Calculated properties

PET-OMat-S (machine-learned potential) gives PtWSi in F$\bar{4}$3m, #216 a volume of 17.5 Å³/atom.
PET-OMat-S+D3(BJ) (machine-learned potential) predicts that SiSn in P$\bar{6}$m2, #187 has a volume of 27.0 Å³/atom.
In experiments on BAs (F-43m), the volume is 13.63 Å³/atom (diffraction). PBEsol predicts that cubic BAs in F-43m has a volume of 13.7 Å³/atom.
In the lab, SiO2 (Cc) at ambient pressure shows a volume of 14.74 Å³/atom (diffraction). non-SCC DFTB (tight binding) predicts that SiO2 in Cc (at 6 GPa) has a volume of 11.7 Å³/atom.
GFN1-xTB (tight binding) gives InGa$_2$P$_3$ in P3m1, #156 a volume of 23.5 Å³/atom.
PBEsol predicts that MoNbTa in P3m1, #156 has a volume of 16.7 Å³/atom.
As measured, Mg (P63/mmc) has a volume of 23.79 Å³/atom (diffraction). r2SCAN gives α-magnesium a volume of 22.6 Å³/atom.
PBEsol gives B3N2Sb in I-4m2 a volume of 9.8 Å³/atom.
revPBE+D3(BJ) predicts that AlGaN$_2$ in P4/mmm, #123 (-1.5% [110] uniaxial strain) has a volume of 8.7 Å³/atom.
LDA predicts that B$_2$PSb in P$\bar{4}$m2, #115 (external pressure of 4 GPa) has a volume of 13.7 Å³/atom.
When MgO (Fm-3m) is measured, the volume is 9.44 Å³/atom (diffraction). PBEsol gives magnesium oxide a volume of 9.3 Å³/atom.
rigid-ion Morse (force field) gives ZnMg$_2$O$_3$ in I4/mmm, #139 a volume of 9.4 Å³/atom.
When unstrained InP (F-43m) is measured, the volume is 25.27 Å³/atom (diffraction). PBEsol gives zinc-blende InP in F-43m (-2% biaxial strain in the (110) plane) a volume of 24.8 Å³/atom.
When unstrained ZnO (P63mc) is measured, the volume is 11.80 Å³/atom (diffraction). PET-MAD-S 1.6 (machine-learned potential) predicts that B3 zinc oxide (-2.4% [110] uniaxial strain) has a volume of 11.7 Å³/atom.
PET-OMAD-S (machine-learned potential) gives Zn$_2$Na in Fd$\bar{3}$m, #227 a volume of 17.8 Å³/atom.
Experimentally, unstrained W2Zr (Fd-3m) has a volume of 18.51 Å³/atom (diffraction). EAM (force field) gives W$_2$Zr in Fd$\bar{3}$m, #227 (+1% isotropic strain within the (110) plane) a volume of 18.7 Å³/atom.
As measured, CaFCl (P4/nmm) at ambient pressure has a volume of 17.23 Å³/atom (diffraction). LDA gives rorisite (CaFCl) in P4/nmm (at 4 GPa) a volume of 15.3 Å³/atom.
As measured, LiF (Fm-3m) at ambient pressure has a volume of 8.17 Å³/atom (diffraction). PBEsol gives LiF in Fm-3m (at 5 GPa) a volume of 7.6 Å³/atom.
PBEsol predicts that AgCo$_2$Ta in P4/mmm, #123 has a volume of 13.1 Å³/atom.
As measured, BPO4 (I-4) has a volume of 10.38 Å³/atom (diffraction). PET-OMAD-S (machine-learned potential) predicts that cristobalite-type boron phosphate has a volume of 10.7 Å³/atom.
PBEsol predicts that InScYN$_3$ in P3m1, #156 has a volume of 12.6 Å³/atom.
Experiment gives unstrained BaTiO3 (R3m) a volume of 12.84 Å³/atom (diffraction). r2SCAN predicts that rhombohedral barium titanate in R3m, #160 (+1.5% isotropic strain within the (0001) plane) has a volume of 13.3 Å³/atom.
PBEsol gives YGaN$_2$ in P$\bar{4}$m2, #115 a volume of 14.4 Å³/atom.
Measurements on unstrained CdTe (F-43m) find a volume of 34.01 Å³/atom (diffraction). PET-MAD-S 1.6 (machine-learned potential) predicts that cadmium telluride (-2% isotropic strain within the (001) plane) has a volume of 34.7 Å³/atom.
LDA gives V$_2$ZrC$_3$ in I4/mmm, #139 a volume of 10.0 Å³/atom.
In the lab, AlAs (F-43m) shows a volume of 22.67 Å³/atom (diffraction). PET-OMAD-S (machine-learned potential) gives aluminum arsenide a volume of 22.9 Å³/atom.
PBEsol gives SrBa$_3$N$_2$Br$_2$ in Pm, #6 a volume of 27.1 Å³/atom.
r2SCAN gives HfTiCN in P4/mmm, #123 a volume of 11.0 Å³/atom.
PBEsol gives Cs$_4$IBr$_3$ in Im$\bar{3}$m, #229 a volume of 40.5 Å³/atom.
PBE gives TiCuAl2 in P4/mmm a volume of 14.8 Å³/atom.
In the lab, unstrained ScSb (Fm-3m) shows a volume of 25.14 Å³/atom (diffraction). PBE predicts that rock-salt ScSb in Fm-3m (-1% biaxial strain in the (110) plane) has a volume of 25.1 Å³/atom.
Measurements on HgK4P2 (R-3m) find a volume of 35.78 Å³/atom (diffraction). LDA predicts that HgK$_4$P$_2$ in R$\bar{3}$m, #166 has a volume of 32.5 Å³/atom.